{"compound": "RuCuNb2", "space_group": "P4/mmm", "method": "PET-OMat-S (machine-learned potential)", "lowest Γ-point phonon frequency excluding acoustic modes (imaginary reported as negative) [cm⁻¹]": 99.32}
{"compound": "LuGaO3", "space_group": "C2/m", "method": "HSE06@PBE", "calculated direct gap Eg,dir [eV]": 4.907}
{"compound": "beta-LiGaO2", "system": "-0.5% (010) biaxial strain", "method": "PET-OMat-S (machine-learned potential)", "V/N [Å³/atom]": 11.1, "measured": "unstrained LiGaO2 (Pna21): volume 10.75 Å³/atom (diffraction)"}
{"compound": "GaAl3O6", "space_group": "R-3", "system": "-1% uniaxial strain along [11-20]", "method": "GGA-PBE", "total energy per atom referenced to zero strain [meV atom⁻¹]": 1.064, "σ (uniaxial, tension positive) [GPa]": -3.497}
{"compound": "SiGe3O8", "space_group": "Immm", "method": "GGA-PBEsol", "hole effective mass (harmonic mean over directions) [m₀]": 1.243}
{"compound": "InTiF4", "space_group": "P-43m", "method": "MACE-MPA-0 (machine-learned potential)", "V/N [Å³/atom]": 22.3}
{"compound": "Be4SeTe3", "space_group": "P-4m2", "method": "PET-OMAD-S (machine-learned potential)", "Voigt–Reuss–Hill shear modulus [GPa]": 41.73, "VRH Young's modulus [GPa]": 102.5, "elastic stiffness coefficient c11 [GPa]": 125.4, "elastic stiffness coefficient c12 [GPa]": 21.63, "elastic stiffness coefficient c13 [GPa]": 42.63, "elastic stiffness coefficient c33 [GPa]": 101.7}
{"compound": "ordered PbGe2.5Si2.5", "space_group": "Pm", "method": "GGA-PBEsol", "avg. NN distance at the Pb site (4 neighbors) [angstrom]": 2.612}
{"compound": "Hf3S4Se2", "space_group": "Cm", "system": "+1% (010) biaxial strain", "method": "PBE+D3(BJ)", "remark": "doubtful", "me* [m₀]": 0.51}
{"compound": "GaScO3", "space_group": "P1", "system": "lattice parameters set to GaAlO3 values", "method": "GGA-PBEsol", "mean nearest-neighbor separation [angstrom]": 1.957, "average first-shell bond length around the Sc site [angstrom]": 2.134}
{"compound": "In3Ag5O4", "space_group": "C2/m", "method": "DFT-LDA", "electronic density of states near the Fermi level (within about 0.4 eV) [states/eV per atom]": 0.296}
{"compound": "ordered Si0.5Ge0.25Sn0.25", "space_group": "Cm", "system": "+1% (001) biaxial strain", "method": "GFN1-xTB (tight binding)", "V/N [Å³/atom]": 25.0}
{"compound": "ordered In0.5Ga0.5Se", "space_group": "P-6m2", "method": "PBE+D4", "V/N [Å³/atom]": 26.8}
{"compound": "CaBi2SnO6", "space_group": "R-3", "system": "-0.75% (0001) biaxial strain", "method": "AM05", "calculated direct gap Eg,dir [eV]": 2.747}
{"compound": "B2 AlRu", "space_group": "Pm-3m", "method": "r²SCAN", "electronic density of states near the Fermi level (within about 0.2 eV) [states/eV per atom]": 0.760, "mean magnitude of the group velocity on the Fermi surface [10⁵ m/s]": 5.792}
{"compound": "W2ReS6O3", "space_group": "Cmmm", "method": "PET-OMat-S (machine-learned potential)", "bulk modulus [GPa]": 92}
{"compound": "HfSiC2", "space_group": "P3m1", "method": "SevenNet-0 (machine-learned potential)", "Voigt–Reuss–Hill shear modulus [GPa]": 61.03, "VRH Young's modulus [GPa]": 165.8, "elastic stiffness coefficient c11 [GPa]": 307.4, "elastic stiffness coefficient c12 [GPa]": 139.0, "elastic stiffness coefficient c13 [GPa]": 136.2, "elastic stiffness coefficient c33 [GPa]": 312.5}
{"compound": "TiSi2O6", "space_group": "C2", "system": "-2% (001) biaxial strain", "method": "GLLB-SC", "hole effective mass (harmonic mean over directions) [m₀]": 3.505}
{"compound": "CsTaS3", "space_group": "P6_3mc", "system": "-1% (0001) biaxial strain", "method": "r²SCAN", "strain along the (0001) plane normal [%]": 0.121}
{"compound": "Cu2Co3Ni3", "space_group": "P4mm", "method": "GGA-PBE", "density [g/cm3]": 8.884, "mean nearest-neighbor separation [angstrom]": 2.492, "unit-cell parameter a [angstrom]": 3.559, "c [angstrom]": 7.081, "avg. NN distance at the Cu site (12 neighbors) [angstrom]": 2.513}
{"compound": "Pb2Si", "space_group": "Imm2", "system": "+1.5% [100] uniaxial strain", "method": "r²SCAN", "V/N [Å³/atom]": 33.8}
{"compound": "Mg2C", "space_group": "Fm-3m", "system": "-1.2% uniaxial strain along [001]", "method": "DFT-LDA", "remark": "doubtful", "hole effective mass (harmonic mean over directions) [m₀]": 0.458}
{"compound": "WVSe2Te2", "system": "sheet, +6% uniaxial strain along a shortest lattice vector, other dimensions held", "method": "GGA-PBEsol", "electronic density of states near the Fermi level (within about 0.2 eV) [states/eV per atom]": 0.549, "uniaxial stress as force per unit width (positive for tension) [N/m]": 3.097}
{"compound": "rhombohedral GaLaO3", "space_group": "R-3c", "method": "MACE-MPA-0 (machine-learned potential)", "V/N [Å³/atom]": 12.1, "measured": "volume 11.91 Å³/atom (diffraction)"}
{"compound": "BaMoS4", "space_group": "I4_1/a", "method": "AM05", "calculated bandgap energy [eV]": 1.06}
{"compound": "CoCl2", "system": "freestanding sheet, isotropic in-plane strain of +3.6%", "method": "HSE", "calculated bandgap energy [eV]": 4.27}
{"compound": "InGa3Al2P6", "space_group": "Cm", "method": "GGA-PBE", "density [g/cm3]": 3.590, "mean nearest-neighbor separation [angstrom]": 2.392, "unit-cell parameter a [angstrom]": 20.50, "unit-cell edge length b [angstrom]": 3.946, "c [angstrom]": 6.839, "β angle of the conventional unit cell [deg]": 109.4}
{"compound": "Co2Ag2AlAs", "space_group": "P3m1", "method": "GGA-PBE", "enthalpy of formation [eV per atom]": 0.06}
{"compound": "cubic RbNiF3", "method": "GGA-PBE", "Voigt–Reuss–Hill shear modulus [GPa]": 39.60, "VRH Young's modulus [GPa]": 100.8, "Γ-point frequency of the computational cell's topmost phonon branch [cm⁻¹]": 422.0, "max. atomic spin moment ms [Bohr magnetons]": 1.614, "isotropic Poisson ratio (VRH)": 0.273, "aggregate compressional wave velocity VP [km/s]": 5.160}
{"compound": "cubic BSb", "method": "r²SCAN+D3(BJ)-ATM", "static εr": 11.3}
{"compound": "cubic perovskite SrVO3", "system": "+1% (111) biaxial strain", "method": "WC", "electronic density of states near the Fermi level (within about 0.2 eV) [states/eV per atom]": 0.318, "max. atomic spin moment ms [Bohr magnetons]": 0.000}
{"compound": "RuSi", "space_group": "P2_13", "system": "lattice parameters set to CoSi values", "method": "GGA-PBEsol", "calculated bandgap energy [eV]": 0.21}